CuHg$_{2}$GaS$_{4}$ in I-4, No. 82 was studied in DFT-r2SCAN, where its ion-clamped dielectric constant (r²SCAN) equals 10.41.
The (100) surface of AgHgSbSe2 in P21/m was studied in r²SCAN+rVV10 (remark: perhaps lowered by a distortion), where its surface energy γ equals 0.30 J/m2.
Within r²SCAN+rVV10, Ag$_{2}$TeSe$_{2}$ in Cmc2$_{1}$, No. 36 is found to have a shear modulus of 8 GPa and an E-modulus of 22 GPa.
Within r²SCAN+U, the (11-1) surface of Na2FeAlSi4O12 in C2 is found to have a surface energy γ of 1.26 J/m2.
Sr$_{2}$Sn in Pnma, No. 62 was studied in HSE06+D3, where its calculated smallest valence-to-conduction band separation at the same k-point equals 0.27 eV, its calculated fundamental gap including spin–orbit effects equals 0.25 eV, its density equals 4.59 g/cc and its E$_{hull}$ (compound itself excluded from the hull) equals -71 meV atom⁻¹. In the lab, it shows a density of 4.29 g/cm³ (NiSiTi type, X-ray diffraction).
Within DFT-HSE06, Cu$_{4}$MnSe$_{4}$ in I-42m, No. 121 is found to have a calculated bandgap energy of 0.00 eV.
strontium magnesium tungstate in I4/m, No. 87 was studied in a fit to the RPA's screening (on r²SCAN's bands), where its screening parameter equals 1.45 Å⁻¹.
Within DFT-r2SCAN, Sr$_{2}$BeSi$_{2}$O$_{7}$ in P-42$_{1}$m, No. 113 is found to have an ion-clamped dielectric constant (r²SCAN) of 2.82.
ZrPd6Zn in P4/mmm was studied in DFT-r2SCAN, where its RMS Fermi velocity v$_{F}$,rms equals 4.16 10⁵ m/s, its a-axis plasma frequency equals 3.79 eV, its ħω_p,b equals 3.79 eV and its unscreened plasma frequency along c equals 4.22 eV.
Within DFT-HSE06, thorium dioxide in Fm-3m, No. 225 is found to have a ΔH$_{f}$ of -4.03 eV/atom. Experiment gives it a formation enthalpy of -1226.4 kJ/mol, or -4.2369 eV/atom (fluorite, 298 K, combustion calorimetry).
Y$_{12}$Ni$_{6}$Zn in Im-3, No. 204 was studied in DFT-r2SCAN, where its compression modulus equals 56 GPa.
kesterite ZnAg$_{2}$GeS$_{4}$ in I$\bar{4}$ was studied in Boltzmann equation in r²SCAN+rVV10, where its fractional contribution of intermode tunnelling to κ$_{ph}$ at T = 300 K from the phonon Boltzmann equation in r2SCAN equals 19.49 %, its r2SCAN Boltzmann-transport lattice thermal conductivity anisotropy (highest/lowest direction) at 300 K equals 1.26, its lattice contribution to the thermal conductivity along the least conducting axis at 300 K, calculated by solving the BTE with the r²SCAN functional equals 0.57 W/mK, its r2SCAN Boltzmann-equation mean phonon linewidth relative to frequency at 300 K equals 4.32 % and its direction-averaged lattice contribution to the thermal conductivity at 300 K from Boltzmann transport theory at the r2SCAN level equals 0.67 W/mK.
Within r²SCAN+rVV10, cubic cadmium selenide in F-43m, No. 216 is found to have a BTE-calculated LTC along the a axis at 300 K using r2SCAN of 7.13 W/mK, a κ$_{lat}$,b (300 K, BTE, r2SCAN) of 7.13 W/mK, a κ$_{L}$ along c at 300 K (r2SCAN-BTE) of 7.13 W/mK, a thermal-conductivity-weighted median phonon mean free path at 300 K from r2SCAN BTE calculations of 152.2 nm, an average lattice thermal conductivity κ$_{L}$ at 300 K without isotope scattering (Boltzmann transport equation, r2SCAN) of 7.37 W/mK and a four-phonon scattering fraction for heat-carrying modes at 300 K from the Boltzmann transport equation with r2SCAN of 41.6 %. As measured, CdSe (hexagonal, P63mc) has a thermal conductivity of 6.9 W/(m K) (single crystal, along c). As measured, CdSe (hexagonal, point group 6mm, P63mc) has a thermal conductivity of 6.2 W/(m K) (single crystal, in the basal plane, 293 K).
Within DFT-r2SCAN, TbWC$_{2}$ in Pnma, No. 62 (remark: 4f moments left out) is found to have a net magnetization of 0.00 μB/atom.
Within DFT-r2SCAN, ternary skutterudite Rh$_{2}$Ge$_{3}$Se$_{3}$ is found to have a net magnetization of 0.00 μB/atom.
Ag$_{3}$ZnIn in P2$_{1}$/m, No. 11 was studied in DFT-r2SCAN, where its ΔH$_{f}$ equals -0.03 eV/atom.
Ba2PrOsO6 in C2/m was studied in DFT-r2SCAN, where its cell volume per atom equals 15.7 Å³/atom.
the wurtzite lithium chloride(11-20) surface was studied in DFT-r2SCAN, where its surface energy γ equals 0.26 J/m2.
Within DFT-HSE06, ordered In$_{0.5}$Ga$_{0.5}$N in Pna2$_{1}$, No. 33 is found to have a calculated smallest valence-to-conduction band separation at the same k-point of 1.72 eV and a calculated fundamental gap including spin–orbit effects of 1.72 eV. Experiment gives In0.5Ga0.5N (alloy, wurtzite, P63mc) a band gap of 1.75 eV (film, 295 K, optical absorption).
Within DFT-r2SCAN, samarium oxychloride in P4/nmm, No. 129 is found to have a density of 6.26 g/cc and an E$_{hull}$ (compound itself excluded from the hull) of -171 meV atom⁻¹.
Within DFT-r2SCAN, the spinel Y$_{2}$MgSe$_{4}$(111) surface (remark: perhaps lowered by a distortion) is found to have a surface energy γ of 0.70 J/m2.
the Ta$_{3}$N(0001) surface in P6$_{3}$22, No. 182 was studied in DFT-r2SCAN, where its vacuum work function equals 4.82 eV.
the InGa$_{2}$AlO$_{6}$(22-1) surface in C2/c, No. 15 was studied in DFT-PBEsol, where its surface energy γ equals 1.08 J/m2.
In$_{2}$VO$_{5}$ in Pna2$_{1}$, No. 33 was studied in DFT-HSE06, where its phonon mean free path at 50% cumulative lattice thermal conductivity at 300 K (BTE, HSE06) equals 43.3 nm and its relative contribution of four-phonon processes to the scattering of heat-carrying modes at 300 K, from the Boltzmann transport equation with HSE06 equals 4.2 %.